First-principles data

Task: estimate the PBE+D3 result for Cu<sub>2</sub>CdSiS<sub>4</sub> (Pmn2<sub>1</sub>).
Answer: calculated least direct gap 1.12 eV
In the lab, it shows a band gap of 2.45 eV (orthorhombic).

Task: estimate the r²SCANh result for Mg<sub>7</sub>Si<sub>4</sub>O<sub>14</sub>(OH)<sub>2</sub> (C2).
Answer: calculated least direct gap 6.35 eV

Q: What does mBJ give for skutterudite CeRu4P12 (r2SCAN-optimized structure)?
A: The calculated least direct gap is 0.38 eV.
When CeRu4P12 (Im-3) is measured, the optical gap is 0.2 eV (filled skutterudite, optical).

Task: estimate the LAK result for BaPd(IO<sub>3</sub>)<sub>4</sub> (P1) (geometry optimized with r2SCAN).
Answer: calculated least direct gap 2.58 eV
As measured, it has a band gap of 1.97 eV (UV-vis diffuse reflectance).

Q: What does AM05 give for OsSb2 (Pnnm)?
A: The calculated least direct gap is 0.79 eV.

Task: estimate the r²SCANh result for chalcopyrite AgInS<sub>2</sub>.
Answer: calculated least direct gap 1.47 eV
In the lab, AgInS2 (I-42d) shows a band gap of 1.87 eV (tetragonal chalcopyrite).

Task: estimate the LAK result for antifluorite K<sub>2</sub>Se (Fm-3m) (cell and ions relaxed in r2SCAN+rVV10).
Answer: calculated least direct gap 2.71 eV

Task: estimate the revPBE+D3 result for gamma-Ag<sub>2</sub>WO<sub>4</sub> (Fd-3m) (remark: D3 may have made this false).
Answer: calculated least direct gap 1.75 eV
Experiment gives Ag2WO4 (Fd-3m) a band gap of 3.21 eV (powder, diffuse reflectance).

Q: What does r²SCANh give for CsTmZnTe<sub>3</sub> (cesium thulium zinc telluride) (Cmcm) (cell and ions relaxed in r2SCAN+rVV10) (remark: 4f levels left out)?
A: The calculated least direct gap is 2.24 eV.

Q: What does r²SCANh give for KBaB<sub>5</sub>O<sub>9</sub> (P2<sub>1</sub>/c)?
A: The calculated least direct gap is 6.51 eV.

Task: estimate the r²SCAN result for hauerite (MnS<sub>2</sub>) (Pa-3).
Answer: calculated least direct gap 1.29 eV

Q: What does HSE give for Ba2Cu3O4Cl2 (I4/mmm)?
A: The calculated least direct gap is 3.23 eV.